Computed values

formula  symmetry  system  functional  remark  calculated E_gap [eV]  lab value
orthorhombic Tl2HgSe2(010) surface  Pbam  22.8 Å film  r2SCAN+rVV10  -  0.67  -
tetragonal Sn4S5(001) surface  I4/m  5.5 Å film  HSE06  -  0.00  -
monoclinic Au5Cu2(001) surface  C2/c  10.9 Å film  HSE06  -  0.00  -
tetragonal Zr2CrZn(110) surface  P4/mmm  4.6 Å film  BEEF-vdW  -  0.00  -
monoclinic Sn3SiO8  P2/m  -  GW (G₀W₀@r2SCAN)  -  3.66  -
AuAgIn  -  film with its surfaces parallel to the (001) planes, about 9 Å thick  HSE06  -  0.00  -
Sr2CuGa  R3m  (11-20) surface, 6.5 Å film  r2SCAN  -  0.00  -
tetragonal CaLa5  P4/mmm  -  HSEsol  -  0.00  -
Ti2Nb2C3N  R-3m  -  HSE06  -  0.00  -
cubic IrPTe(001) surface  P2_13  6.0 Å film  HSE06  -  0.97  -
LaScO3  P-6m2  (11-20) surface, 17.8 Å film  HISS  -  2.37  bulk LaScO3 (Pnma): band gap 6.0 eV (onset of optical conductivity)
RhPt4  I4/m  (110) surface, 4.4 Å film  PBEsol  -  0.00  -
monoclinic AuInTe2(100) surface  P2_1  6.8 Å film  optB88-vdW  -  1.02  -
triclinic Cd2Hg4Se5S  P1  -  r2SCAN  -  0.00  -
tetragonal Ba2Pb2HfZr3O12  P-4m2  -  GW (G₀W₀@HSE06)  -  4.03  -
tetragonal In2Ga2AlSb5(100) surface  I-4m2  4.4 Å film  r2SCAN  -  1.13  -
InTiF5  Imm2  -  HSE06  -  2.32  -
tetragonal Cs2AuMnBr6(100) surface  I4/mmm  7.7 Å film  r2SCAN  -  1.33  -
Al2Te5  Cmc21  -  HSE06  -  1.58  -
orthorhombic Zr4Co  Ibam  -  N12  -  0.00  -
tetragonal aluminum phosphide (AlP)  P4_2/mnm  -  HSE06  -  2.52  AlP (zincblende, F-43m): band gap 2.45 eV (298 K, indirect)
Fe3CoSn4  Im-3m  -  OFR2  not the ground state  0.00  -
monoclinic Ca2ZnGa6  C2/m  -  HSE06  -  0.00  -
cubic TaRhCoZn  F-43m  -  optPBE-vdW  -  0.00  -